When orthorhombic BiO4Ta is calculated with HSE06+D3, the volume is 13 Å^3/atom. In the lab, it shows a volume of 13.72 Å³/atom (diffraction).

We ran HSE on C2O6Ti in Pa-3 and found that its volume is 12 Å^3/atom.